Computed values

CsSc5Hf2Se6S6 (C2/m) / r2SCAN+rVV10 / shear elastic modulus 20 GPa / Young's modulus E 51 GPa
intermetallic Ca2Ni3(0001) (R-3m, no. 166) / r2SCAN / surface energy per unit area 0.4 J/m2
cubic SrSnO3 (Pm-3m) / HSE06 / calculated E_g 3.1 eV; vs observed: SrSnO3 (orthorhombic, Pnma): optical gap 3.88 eV (powder, UV-Vis reflectance)
intermetallic Pd9Be7Al2 (Cmmm, no. 65) / r2SCAN / shear elastic modulus 57 GPa / Young's modulus E 156 GPa
In2P2O7 (P2_1/c, no. 14) / HSE06 / calculated E_g^dir 4.79 eV / calculated band-gap energy (incl. SOC) 4.75 eV
Ta3B2 (P4/mbm), (101) surface / r2SCAN / surface energy per unit area 3.7 J/m2
Pb2BeSi2O7 (C2/c, no. 15) / r2SCAN / ρ 6.42 g/cm³ / E_compound − E_competing phases 13 meV/atom / E_coh per atom 5.69 eV/atom
Ni6Mo2Sb2O17 (R32, no. 155) / r2SCAN+U+rVV10 (remark: the magnetic order is undecided) / magnetic moment per atom 0.0 Bohr magnetons per atom
Ca3GeSe3S (I-4, no. 82) / r2SCAN+rVV10 / mean atomic volume 25 Å³ per atom
Ca3MnN3 (R-3) / r2SCAN / magnetic moment per atom 0.4 Bohr magnetons per atom
InGa3O6 (P-1) / r2SCAN / formation energy per atom -2.0 eV/atom
Ni3(BO3)2 (nickel orthoborate) (Pnnm, no. 58) / HSE06 / highest magnetic moment on any atom 1.73 μB / volume magnetization μ_0M 0.00 T / energy by which FM order is favored over the best competing order -4 meV per magnetic atom
Na4MgIn2GeSe2S6 (P2/m, no. 10) / r2SCANh / magnetic moment per atom 0.0 Bohr magnetons per atom
intermetallic FeGa4 (P4/mmm, no. 123) / r2SCAN / magnetic moment per atom 0.0 Bohr magnetons per atom
LiSbS2 (C2/m, no. 12) / r2SCAN+D4 / bulk modulus B 35 GPa
CaLaMgPN4 (I-4, no. 82) / an estimate of Ce³⁺'s light (PBEsol ΔSCF and a learned potential's force constants) / estimated ΔE_Stokes(Ce³⁺) 0.32 eV / estimated bandwidth of each component of the Ce³⁺ emission doublet at 300 K 224 meV